Computed values

Ca6SeTe3S2 [C2, #5] by DD-r2SCANH -> calculated smallest direct gap 3.421 eV
Ru2NiAl3 [P4/mmm] by DFT (r2SCAN) -> volume 12.8 Å³/atom
CsKLi2ZrTe4 [P2, #3] by DFT (PBEsol) -> volume 35.1 Å³/atom
Ca4SeTe3 [Cmmm, #65], uniaxial [010] strain of -1.5% by HSE12s -> calculated band gap 2.30 eV
SrCaZn2Cl8 [I-4], +5.4% shear strain between [001] and [110] by optB86b-vdW -> calculated band gap 4.38 eV
Ba2AlNbO6 [Fm-3m, #225], uniaxial [111] strain of +2.4% by DFT (r2SCAN) (remark: without LO-TO splitting) -> highest zone-center phonon frequency 745 cm-1
HfSnPtSe6 [R3, #146] by HSE06+D3(BJ) (remark: without LO-TO splitting) -> highest zone-center phonon frequency 242 cm-1
HfCuSi2 [P4/nmm], +2.4% biaxial strain in the (001) plane by DFT (r2SCAN) -> lowest optical phonon at the zone centre (negative if imaginary) 104.0 cm⁻¹
Na2AsPS4 [P1, #1] by DFT-LDA -> volume 21.1 Å³/atom
Hf3ZrSe8 [P2/m, #10] by DFT-LDA -> calculated band gap 0.00 eV
IrO2 [P42/mnm], +1.12% shear strain between [100] and [001] by DFT (PBEsol) (remark: without LO-TO splitting) -> highest zone-center phonon frequency 750 cm-1; vs measured: unstrained IrO2 (rutile, P42/mnm): highest zone-centre phonon 752 cm⁻¹ (A1g, highest of Raman-active modes only, Raman scattering)
SrTiO3 [R-3, #148] by DFT (PBEsol) (remark: without LO-TO splitting) -> highest zone-center phonon frequency 689 cm-1; vs measured: SrTiO3 (cubic perovskite, Pm-3m): highest zone-centre phonon 544 cm⁻¹ (single crystal, 300 K, infrared ellipsometry)
HgBe2S2Te [P3m1, #156] by hybrid DFT (HSE06) -> calculated band gap 0.00 eV
MgNi2Al [P4/mmm, #123], uniaxial [110] strain of +0.75% by r2SCAN+rVV10 -> density of states within about 0.2 eV of the Fermi level 0.534 states/eV per atom, mean Fermi velocity 4.872 10⁵ m/s, energy relative to the unstrained cell 0.209 meV/atom, uniaxial stress, positive in tension 1.219 GPa
Ge2S3Te [P3m1, #156] by rVV10 -> density of states within about 0.2 eV of the Fermi level 0.387 states/eV per atom
vacancy-ordered double perovskite Cs2ZrBr6, in the unit cell of Rb2ZrBr6 by hybrid DFT (HSE06) -> calculated band gap 3.80 eV; vs measured: Cs2ZrBr6 (Fm-3m): optical gap 3.76 eV (nanostructure, UV-visible absorption onset)
PdCuS2 [Pmna, #53] by r2SCAN+SOC -> volume 18.4 Å³/atom
TiZrIn [P63/mmc, #194] by DFT (PBEsol) (remark: without LO-TO splitting) -> highest zone-center phonon frequency 236 cm-1
Au2InSn [Pm, #6] by MACE-MPA-0 (machine-learned potential) -> lowest optical phonon at the zone centre (negative if imaginary) 30.22 cm⁻¹
Cu3WAs2 [P-4m2, #115] by r2SCAN+SOC -> density of states within about 0.2 eV of the Fermi level 0.300 states/eV per atom
Ag2ZnSiSSe3 [Cm], -0.8% biaxial strain in the (100) plane by DFT-LDA -> energy relative to the unstrained cell 0.995 meV/atom, mean in-plane stress, positive in tension -0.899 GPa
Cd3ZnSe4 [R3m], at 1 GPa by DFT (PBEsol) -> calculated band gap 0.56 eV
3R-WS2 [R3m, #160] by PET-OMat-S+D3(BJ) (machine-learned potential) -> mean lattice thermal conductivity at 300 K 126.6 W/(m K), lattice thermal conductivity across the c axis at 300 K 188.6 W/(m K), lattice thermal conductivity along the c axis at 300 K 2.616 W/(m K), mean lattice thermal conductivity at 300 K with a single isotope of each element 173.1 W/(m K); vs measured: WS2 (P63/mmc): thermal conductivity 53 W/(m K) (bilayer), thermal conductivity 124 W/(m K) (in the basal plane, 295 K), thermal conductivity 2.9 W/(m K) (along c, 295 K, frequency-domain thermoreflectance)
CsPSSe2 [Immm, #71] by DFT-LDA -> volume 28.7 Å³/atom